First-principles data

Fe3Cu4 (space group R3, rhombohedral) | PBEsol+DMFT | largest long-lived d-shell local moment in the paramagnetic state: 2.155 μB | largest instantaneous d-electron local moment: 2.530 μB
Zr4VN5 (space group R-3m, rhombohedral) | DFT-PBEsol | atomic volume: 11 Å³ per atom
Cs2LiYI6 (space group Fm-3m, cubic), under uniaxial strain of +2% in the [110] direction, other dimensions fixed | WC | calculated band gap E_g: 2.9 eV
post-perovskite magnesium metagermanate (space group Cmcm, orthorhombic) | DFT-PBEsol | calculated lowest direct band-gap energy E_dir: 2.722 eV; vs expt.: MgGeO3 (Pbca): optical gap = 5.68 eV (polycrystal, 295 K, diffuse reflectance)
C30H20OS (space group P-1, triclinic) | r2SCAN+D3(BJ) (remark: doubtful) | directionally averaged hole effective mass (harmonic mean): 3.075 m_0
PdGaBr6 (space group P-1, triclinic) | DFT-r2SCAN | density: 5.175 g/cc | ⟨d_NN⟩: 2.486 Å | cell length a: 6.379 Å | lattice parameter b: 6.403 Å | c: 6.835 Å | first-shell ⟨d⟩ at the Br site: 2.541 Å
VCrMoMn (space group P4_2/mmc, tetragonal) | SevenNet-l3i5 (machine-learned potential) | lowest optical-branch frequency at the BZ center (negative for an imaginary mode): 130.4 1/cm
ordered In0.5Ga0.5Se (space group R-3m, rhombohedral) | r2SCAN-L (remark: doubtful: it includes the strain energy of another functional's geometry) | energy per atom referenced to the P4/mmm atomic arrangement: -30.48 meV atom⁻¹
α-molybdenum diboride, uniaxial strain ∥ [1-100]: -1% | DFT-r2SCAN | mean strain normal to the load axis: 0.287 %
BaGe3O4 (space group P-62c, hexagonal), biaxially strained by +0.8% in the (10-10) plane | mBEEF | calculated lowest direct band-gap energy E_dir: 2.750 eV
SrMg2Ag4 (space group I4/mmm, tetragonal), under uniaxial strain of +3% in the [110] direction, other dimensions fixed | DFT-HSE06 (remark: doubtful) | DOS within ~0.2 eV of E_F: 0.220 states/eV per atom
V5Se4 (space group I4/m, tetragonal) | CHGNet 0.3.0 (machine-learned potential) | elastic modulus C44: 33.49 GPa | Poisson's ratio (Voigt–Reuss–Hill average): 0.357 | longitudinal sound speed in the polycrystalline material: 3.768 km/s | speed of sound (shear waves, polycrystal): 1.776 km/s | elastic Debye temperature θ_D: 235.2 K
C5H6N2O5 (space group P-1, triclinic) | PBEsol+D3 | directionally averaged hole effective mass (harmonic mean): 2.323 m_0
post-perovskite Fe2O3 (space group Cmcm) | MS-B86bl | total magnetic moment per atom: 1.2 μ_B/atom; vs expt.: Fe2O3 (γ (maghemite)): saturation moment per atom = 0.478 μB (0 K)
MnFePdNi (space group P2/m) | SevenNet-0 (machine-learned potential) (remark: not the ground state) | lowest optical-branch frequency at the BZ center (negative for an imaginary mode): -86.46 1/cm
PtCu2Te6 (space group P-31m, trigonal) | DFT-r2SCAN | DOS within ~0.2 eV of E_F: 0.449 states/eV per atom